ZrAc₂CaTe₆ (space group P2₁/c, no. 14); r²SCAN+rVV10; volume 34.7 Å³/atom
GaPtCoSc (space group F-43m, no. 216); r²SCAN; density 10.25 g/cm³; energy above competing phases 89 meV/atom; cohesive energy 5.09 eV/atom; states at Fermi level 0.26 per eV per atom
Bi₄ZnPd₁₅ (space group P4/mmm, no. 123); r²SCAN; formation energy -0.26 eV/atom
Pt₃Ru₄ (space group I4/mmm, no. 139); r²SCAN; shear modulus 159 GPa; Young's modulus 405 GPa
MnFe5Al2 (space group P-4m2), (112) surface; r²SCAN; surface energy 1.78 J/m2
ThSi₂N₄ (space group Pnma, no. 62); r²SCAN; volume 10.6 Å³/atom
Ta₆CN₂ (space group P312, no. 149); PBEsol; formation energy -0.94 eV/atom
Ba2Sr2SiTe2 (space group I212121); r²SCAN+rVV10; density 4.78 g/cm³; energy above competing phases 64 meV/atom; cohesive energy 3.94 eV/atom
ferberite (WFeO₄) (space group P2/c, no. 13); r²SCAN+U; overpotential of oxygen evolution 1.24 V; free energy of the step from OH to O 2.47 eV; free energy of adsorbed OH 0.78 eV
rhombohedral perovskite TiHgO₃ (space group R-3c, no. 167), (11-26) face; r²SCAN; surface energy 0.73 J/m2
Ti2Co3Ga (space group P-3m1); r²SCAN; density 7.54 g/cm³; energy above competing phases 7 meV/atom; cohesive energy 4.87 eV/atom; states at Fermi level 0.30 per eV per atom
BaO₈ (space group I4/m, no. 87); r²SCAN; density 2.94 g/cm³; energy above competing phases 135 meV/atom; cohesive energy 3.33 eV/atom; states at Fermi level 0.18 per eV per atom
Fe₁₀O₁₁ (space group C2, no. 5); r²SCAN+U+rVV10; calculated band gap 0.31 eV
ScSe₂ (space group P-3m1, no. 164); r²SCAN+D4; magnetic moment 0.00 μB/atom
Al₁₇Gd₁₂Si₃O₄₅N₃ (space group P1, no. 1); r²SCAN; volume 11.0 Å³/atom
CrAl₃Ac₄O₁₂ (space group Im-3m, no. 229); r²SCAN (remark: the magnetic order is undecided); magnetic moment 0.15 μB/atom
Mo₂O₃ (space group Ia-3, no. 206); r²SCAN+U; magnetic moment 0.00 μB/atom
Pd5Au4Sn (space group Cmmm); PBEsol; shear modulus 46 GPa; Young's modulus 129 GPa
Al₂Mg₂LiPTe₄ (space group C222₁, no. 20); r²SCAN; bulk modulus 41 GPa
Na₃Ge₃TaSi₂O₁₄ (space group P321, no. 150); r²SCAN; volume 12.5 Å³/atom
Nb₆Sc₅ZnO₂₄ (space group P1, no. 1); HSE06; calculated band gap 1.89 eV
wadeite-type HfRb₂Si₃O₉; r²SCAN; formation energy -3.09 eV/atom
W₇Ba₉O₂₇ (space group R-3m, no. 166); r²SCAN; density 8.23 g/cm³; energy above competing phases 45 meV/atom; states at Fermi level 0.15 per eV per atom
RbCsSi₄O₉ (space group P6₃, no. 173), (11-22) face; r²SCAN (remark: perhaps lowered by a distortion); surface energy 1.47 J/m2
Ir8ZnGa5As (space group P4mm), (001) surface; r²SCAN; surface energy 1.56 J/m2
Ca₉O₁₈H₁₆ (space group C2/m, no. 12); r²SCAN; magnetic moment 0.00 μB/atom
CuIrNi₆ (space group P-6m2, no. 187), (20-21) face; r²SCAN; surface energy 2.23 J/m2
ordered Ga₁.₅Al₀.₅O₃ (space group P-1, no. 2); HSE06; calculated least direct gap 4.66 eV; density 5.42 g/cm³; energy above competing phases 2 meV/atom [observed: Ga1.5Al0.5O3 (alloy, monoclinic beta, C2/m): band gap 5.15 eV (film, XPS energy loss onset)]
ordered PdGe₀.₅Si₀.₅ (space group Pmc2₁, no. 26), (010) face; r²SCAN; surface energy 1.25 J/m2
W4Ni5Pt3 (space group P2), (010) surface, no spin; r²SCAN; surface energy 2.58 J/m2
Li2CuSb (space group F-43m); HSE06; calculated band gap 0.94 eV
Al₂CaS₄ (space group Fddd, no. 70), (131) face; r²SCAN; surface energy 0.54 J/m2